Crystal  Symmetry  Method  Unit-cell edge length a [Å]  Cell length b [Å]  c [Å]  β [degrees]  measured
CdP4  P21/c  DFT (LDA)  5.172  5.075  7.541  99.34  a = 5.27, b = 5.19, c = 7.66 Å (X-ray diffraction, on the paper's own axes)